Simulation summary

Co3Ni4Pt in P2/m, #10; DFT (PBEsol); volume: 11 Å³/atom
ZrMnNi2 in Pmmm, #47; SevenNet-l3i5 (machine-learned potential) (remark: not the ground state); volume: 14 Å³/atom
Ir2Pt in P-3m1; r2SCAN meta-GGA; volume: 15 Å³/atom
Ti3Mg5 in Pmmm, #47; DFT (PBEsol); volume: 19 Å³/atom
CaCuBi in Pnma, #62; DFT (PBEsol); volume: 23 Å³/atom
Hf2Sn in I4/mmm, +3% biaxial strain in the (001) plane; DFT (PBEsol); volume: 22 Å³/atom
Ti2NbCo8Al in Fmmm, #69; DFT (PBEsol); volume: 12 Å³/atom
Mn2GeSn in P4/mmm; DFT-LDA (remark: not the ground state; doubtful: it relaxed to a cell whose proportions differ from the given one's by over 8%); volume: 13 Å³/atom
C6H10N4O in P-1, #2, at 1 GPa; HSE06+D3; volume: 9 Å³/atom; vs expt.: C6H10N4O (P-1) at ambient pressure: volume = 10.34 Å³/atom (123 K, diffraction)
PbCdSn2TeSe3 in C2, #5; DFT (PBEsol); volume: 27 Å³/atom
WCr2PtN in P4/mmm, #123; MACE-MPA-0 (machine-learned potential); volume: 12 Å³/atom
stannite Cu2HgSnTe4, -1.5% (100) biaxial strain; optPBE-vdW; volume: 31 Å³/atom
NaZnBiSb in I4/mmm, #139; HSE06 hybrid DFT; volume: 28 Å³/atom
Cd2WNbN4 in P-6m2, #187, at 5 GPa; PET-OMat-S (machine-learned potential); volume: 12 Å³/atom
CaPdGa in P21/c, #14, +2% (100) biaxial strain; DFT (PBEsol); volume: 21 Å³/atom
B4NP2As in P3m1, #156, at 5 GPa; TPSS; volume: 11 Å³/atom
HfSeBr2 in R3m, #160; DFT-LDA (remark: doubtful: it relaxed to a cell whose proportions differ from the given one's by over 8%); volume: 27 Å³/atom
VFeCoRh in Pmmm; r2SCAN meta-GGA (remark: doubtful); volume: 12 Å³/atom
AuGaCl4 in I-4, #82; r2SCAN meta-GGA; volume: 28 Å³/atom
Ti4IrNi3 in R-3m, +0.8% biaxial strain in the (0001) plane; HSE03; volume: 14 Å³/atom
SrCd5Se6 in C2/m, #12; DFT (PBEsol); volume: 23 Å³/atom
Au9In3Bi2Sb in R3; DFT (PBEsol); volume: 22 Å³/atom
Zr2WGe6 in C222, #21; DFT (PBEsol); volume: 17 Å³/atom
In4GaP3As2 in Imm2, #44, +1% (001) biaxial strain; DFT (PBEsol); volume: 26 Å³/atom
tungsten, -1.5% axial strain in the [111] direction; r2SCAN meta-GGA; volume: 16 Å³/atom; vs expt.: unstrained W (Im-3m): volume = 15.85 Å³/atom (diffraction)
Co10CuRu in Cm, #8; PET-OMat-S (machine-learned potential); volume: 11 Å³/atom
Ti5Pt in C2/m, #12; DFT (PBEsol); volume: 16 Å³/atom
FeIn4 in Im-3m, spins parallel; rVV10; volume: 24 Å³/atom
stannite CZGSe, +1% (100) biaxial strain; CAM-B3LYP; volume: 23 Å³/atom; vs expt.: unstrained Cu2ZnGeSe4 (I-42m): volume = 21.73 Å³/atom (diffraction)
tantala in C2/m, #12, -1.5% (010) biaxial strain; r2SCAN meta-GGA; volume: 17 Å³/atom; vs expt.: unstrained Ta2O5 (Pmmm): volume = 12.73 Å³/atom (diffraction)
Cd2Be2SSe3 in P3m1; PET-OMAD-S (machine-learned potential); volume: 21 Å³/atom
CsSbN2 in Fd-3m, #227, at 1 GPa; r2SCAN meta-GGA; volume: 22 Å³/atom